Calculated properties

crystal, space group, case, measured, method, remark, V/N [Å³/atom]
tetragonal ordered Mg0.4Hg0.6Te, "I-4m2, No. 119", -, -, r²SCAN+rVV10, -, 34.3
monoclinic Mg2Cu3ZnO6, "Pm, No. 6", -, -, rev-vdW-DF2, -, 10.0
orthorhombic MgBe3S3Se, "Pmm2, No. 25", -, -, DFT-HSE06, -, 16.8
AgCN, R3m, -, -, MACE-MPA-0+D3(BJ) (machine-learned potential), -, 17.4
monoclinic W2Pt4Ni3, "C2/m, No. 12", -, -, PET-OMat-S (machine-learned potential), -, 14.0
hexagonal Ni3Sb, "P63/mmc, No. 194", at 15 gigapascals, Ni3Sb (Pmmn) at ambient pressure: volume = 13.02 Å³/atom (diffraction), DFT-PBEsol, -, 11.6
tetragonal LaScSi, "I4/mmm, No. 139", -, -, DFT-PBEsol, -, 24.3
orthorhombic MgPt4Ni2Pd2, "Imm2, No. 44", -, -, DFT-PBEsol, -, 14.0
trigonal Fe3Al2Si, "P-3m1, No. 164", -, -, DFT (LDA), doubtful, 10.6
rhombohedral Ag4Sn, "R-3m, No. 166", -, -, MACE-MPA-0 (machine-learned potential), -, 19.9
AlB2-type molybdenum diboride, -, +1.5% biaxial strain parallel to (11-20), unstrained MoB2 (P6/mmm): volume = 8.27 Å³/atom (diffraction), WC, -, 8.8
tetragonal CuCdHgGaS4, "I-4, No. 82", -, -, DFT-r2SCAN, -, 22.0
hexagonal tungsten(IV) selenide, "P-6m2, No. 187", -3% biaxial strain parallel to (0001), unstrained WSe2 (P63/mmc): volume = 20.26 Å³/atom (diffraction), HSE06+D3, -, 19.8
tetragonal MgMnCu4Zn2, "P4/mmm, No. 123", -, -, PET-OMat-S (machine-learned potential), -, 13.4
Ru2Cu7, Immm, -, -, DFT-PBEsol, -, 11.9
orthorhombic elemental sulfur, "Cmcm, No. 63", at 1.5 gigapascals, "S (Fddd) at ambient pressure: volume = 25.76 Å³/atom (298 K, diffraction)", HSE06+D3, -, 22.7
cubic Fr2KInCl6, "Fm-3m, No. 225", -, -, DFT-r2SCAN, -, 33.4
triclinic C10H8Cl2F2N2Pt, "P-1, No. 2", at 0.5 gigapascals, "C10H8Cl2F2N2Pt (P-1) at ambient pressure: volume = 11.95 Å³/atom (150 K, diffraction)", r²SCAN+D3(BJ), -, 11.1
orthorhombic In2SnTe, "Pmn21, No. 31", -, -, PET-OMAD-S (machine-learned potential), -, 35.7
orthorhombic Hf3V5Zn2, "Amm2, No. 38", -, -, DFT-PBEsol, -, 15.7
tetragonal Cd3Lu4Ga, "P4/mmm, No. 123", -, -, PET-OMAD-S (machine-learned potential), -, 22.8
orthorhombic MgLu3Rh3Cu2, "Amm2, No. 38", -, -, DFT-PBEsol, -, 17.6
orthorhombic Ba3GeAlSn2, "Imm2, No. 44", uniaxial strain ε = -1.5% along [100], -, r²SCAN+D3(BJ), -, 34.1
monoclinic Hf2PtSe3Te3, "Cm, No. 8", uniaxial strain ε = +1.6% along [100], -, rev-vdW-DF2, -, 26.5